First-principles data

At the HSE06 level, Cu2PtS6 in Pnnm shows a calculated band-gap energy of 0.15 eV.
At the r2SCAN+rVV10 level, LiDyTe2 in P2/m (remark: 4f levels left out) shows a calculated band-gap energy of 1.37 eV.
According to HSE06, Lu5Ag3F18 in P-6 has a calculated band-gap energy of 4.94 eV.
At the GW (G0W0@r2SCAN) level, Li2SeBr6 in P-31m shows a calculated band-gap energy of 3.70 eV.
In the lab, K2Cu2GeS4 (monoclinic) shows a band gap of 2.3 eV (single crystal). At the r2SCAN+rVV10 level, K2Cu2GeS4 in P2/c shows a calculated band-gap energy of 1.72 eV.
According to HSE06, RbAsCl6 in R-3m has a calculated band-gap energy of 1.67 eV.
According to r2SCAN+U, NiS2O7 in C2 has a calculated band-gap energy of 4.39 eV.
In the lab, Cs3Bi2Br9 (trigonal layered perovskite derivative, P-3m1) shows an optical gap of 2.6 eV (powder, UV-vis diffuse reflectance). At the HSE06 level, Cs3Bi2Br9 in R32 shows a calculated band-gap energy of 4.09 eV.